crystal  space group  system  method  calculated direct band gap [eV]  observed
wurtzite gallium nitride  P63mc  (10-10)-oriented surface, 11.0-Å-thick slab  PBEsol  1.616  bulk GaN (wurtzite, P63mc): band gap 3.5 eV
lead fluoride  -  (001)-oriented film, t ≈ 8 Å, outermost Pb atoms replaced with Sn  HSE06  5.186  -
2H-tungsten ditelluride  -  2D form, 3-layer stack  HSE06@PBE  1.579  -
Bi2GeTe4  R3m  -  LDA  0.368  Bi2GeTe4 (alloy, R-3m): band gap 0.18 eV (10 K, photon-energy-dependent ARPES)
monoclinic lanthanum borate  -  -  HSE06@PBE  7.369  -
AgF4Li  P21/c  (001)-oriented surface, 12.1-Å-thick slab  PBEsol  0.617  -
Nb2S5  C2  (100)-oriented surface, 11.7-Å-thick slab  r²SCAN  0.923  -
CuPt-ordered In0.5Ga0.5P  -  (11-20)-oriented surface, 8.0-Å-thick slab  HSE06@PBE  2.249  bulk In0.5Ga0.5P (CuPt-ordered, R3m): band gap 1.85 eV (298 K, ordered alloy, smallest gap observed)